Computed values

As3SbSe2Te4 in R3m / GW (G₀W₀@HSE06) (remark: doubtful) / theoretical band gap 0.4 eV
MoInO4F in C2/m, no. 12, at a pressure of 3 GPa / HSE06 hybrid DFT / theoretical band gap 5.4 eV
IrPdSi2 in Pmc21 / HISS / theoretical band gap 0.0 eV
ZnSiN2 in P3m1, no. 156, +1.5% axial strain in the [11-20] direction / LAK / theoretical band gap 1.4 eV
ordered Cu2Sn0.5Si0.5S3 in Cm, no. 8, (001) biaxial strain, ε = -3.6% / evGW@r2SCAN / theoretical band gap 1.1 eV; vs experiment: unstrained Cu2Sn0.5Si0.5S3 (alloy, Cc): band gap = 1.4 eV
Mn3Nb2Sc in P4/mmm, no. 123, at a pressure of 4 GPa / HSE06 hybrid DFT / theoretical band gap 0.0 eV
AgK3C4N4 in R3c, no. 161 / M06-SX / theoretical band gap 6.2 eV
Pd3CoAg2 in P4/mmm / DFT (PBEsol) / theoretical band gap 0.0 eV
Cu2Mg2Ba3As4 in P-3m1, no. 164 / r2SCAN+SOC / theoretical band gap 0.4 eV
MgGeP2O8 in C2/m, no. 12, -1% axial strain in the [001] direction / DFT-LDA / theoretical band gap 3.5 eV
ordered Mg0.8Hg0.2S0.2Se0.8 in R3m, no. 160 / r2SCAN meta-GGA / theoretical band gap 1.3 eV
Al2GeTe in I-42d, no. 122 / HSE06 hybrid DFT / theoretical band gap 1.6 eV